DFT results

cubic BaSnO₃ in Pm3̄m, no. 221 by PBE → E_form -2.17 eV per atom
trigonal barium niobium oxide Ba₅Nb₄O₁₅ in P3̄m1, no. 164 by r2SCAN → cell length a 5.824 Å, lattice constant c 11.851 Å [experiment: a = 5.795, c = 11.788 Å (293 K, powder X-ray diffraction)]
cubic GdPd₃ intermetallic in Pm3̄m, no. 221 by r2SCANh → magnetization M 1.77 Bohr magnetons per atom [experiment: saturation moment per atom 1.75 μB (cubic AuCu3 type, 1.8 K, isothermal magnetisation)]
corundum-type V₂O₃ by PBE0 → shear modulus of a randomly oriented polycrystal 97.5 GPa, isotropic modulus of elasticity E 256 GPa, Poisson coefficient ν in the isotropic approximation 0.313, elastic stiffness constant C11 357 GPa, elastic stiffness constant C12 157 GPa, elastic stiffness constant C13 167 GPa [experiment: shear modulus 80.18 GPa (α-Al2O3 type (trigonal), single crystal, 273 K, Hill average, ultrasonic pulse), Poisson's ratio 0.294 (α-Al2O3 type (trigonal), single crystal, 298 K, Hill average, ultrasonic pulse), C11 256 GPa (high-temperature metallic phase, 273 K), C12 71 GPa (trigonal, single crystal, 293 K, ultrasonic), C13 148 GPa (trigonal, single crystal, 293 K, ultrasonic)]
marcasite-type RuSb₂ in Pnnm, no. 58 by r2SCAN0 → atomic volume 20.9 A^3/atom [experiment: volume 21.05 Å³/atom (diffraction)]
gamma-Ag2WO4 in Fd-3m by r2SCAN+rVV10 → computed band gap E_g 2.04 eV [experiment: band gap 3.21 eV (powder, diffuse reflectance)]
cubic cobalt antimonide CoSb₃ in Im3̄, no. 204 by HSEsol → computed direct band gap 0.85 eV [experiment: band gap 0.23 eV (skutterudite)]
beta-NiS by B3LYP → cell length a 10.026 Å, lattice constant c 3.223 Å [experiment: a = 9.616, c = 3.152 Å (millerite)]
IrSe2 in Pnma by r2SCAN → E_form -0.42 eV per atom
monoclinic Ba₂B₆O₉(OH)₄ in P2₁, no. 4 by B3LYP → cell length a 6.961 Å, lattice constant b 8.787 Å, lattice constant c 8.620 Å, β 100.92 deg
NiSO4 in Cmcm by LDA (remark: in its own antiferromagnetic order) → magnetization M 0.00 Bohr magnetons per atom
Ti₂GaN MAX phase by LAK → bulk modulus B 166 GPa [experiment: bulk modulus 189 GPa (powder, synchrotron XRD in a diamond anvil cell to 50 GPa)]
monoclinic zirconium selenide ZrSe₃ in P2₁/m, no. 11 by rVV10 → cell length a 5.510 Å, lattice constant b 3.810 Å, lattice constant c 9.567 Å, β 97.09 deg [experiment: a = 5.411, b = 3.749, c = 9.44 Å (on the paper's own axes)]
double perovskite Ba₂ZnWO₆ by LDA → high-frequency dielectric constant 5.02
delafossite CuInO₂ in R3̄m, no. 166 by PBE0 → cell length a 3.309 Å, lattice constant c 17.334 Å [experiment: a = 3.292, c = 17.388 Å (diffraction)]
Ba3Ho2P4S16 in Pbcn, on the r2SCAN structure by HLE17 (remark: 4f levels left out) → computed direct band gap 2.74 eV